Computed values

tetragonal GeGa2Te4 (I-4m2) by PBE -> mean atomic volume 28.1 Å3/atom
Hf2CS MAX phase by r2SCAN (remark: doubtful) -> average DOS within approximately ±0.2 eV of the Fermi level 0.178 states/eV per atom
orthorhombic Sn2HfSiO8 (Pmmm), +2% biaxial strain in (001), no Poisson relaxation by PBE -> theoretical direct band gap 1.216 eV
monoclinic Sn2CGe (Cm) by PET-MAD-S 1.6 (machine-learned potential) -> arithmetic mean of the Voigt and Reuss shear moduli 39.97 GPa, Hill Young's modulus EH 101.6 GPa
tetragonal FeBa2HgO4 (P4/mmm) by PBEsol -> net magnetic moment μ 0.40 μB per atom
hexagonal Ni5Gd (P6/mmm), +3% [11-20] uniaxial strain by LDA+U -> average DOS within approximately ±0.2 eV of the Fermi level 1.153 states/eV per atom, degree of spin polarisation around EF 16.33 %, maximum local spin moment 6.936 Bohr magnetons
Ta4N5 (I4/m) by PBEsol -> average DOS within approximately ±0.2 eV of the Fermi level 0.171 states/eV per atom
CoNi4Si10 (I4/mmm) by SevenNet-l3i5 (machine-learned potential) -> E_form -0.39 eV atom⁻¹
Ag3Au5 (I4/mmm), +1% biaxial strain in the (110) plane by EAM (force field) -> mean atomic volume 16.8 Å3/atom
WZ InP by PBE -> mean atomic volume 26.4 Å3/atom [measured: InP (F-43m): volume 25.27 Å³/atom (diffraction)]
trigonal ZnMgO2 (P3m1), +3% biaxial strain parallel to (0001) by PBE (remark: without LO-TO splitting) -> top zone-centre optical mode 492 cm-1
SnO2, sheet, +2% uniaxial strain in its plane, at right angles to a shortest lattice vector by PBEsol -> electron effective mass 0.35 m0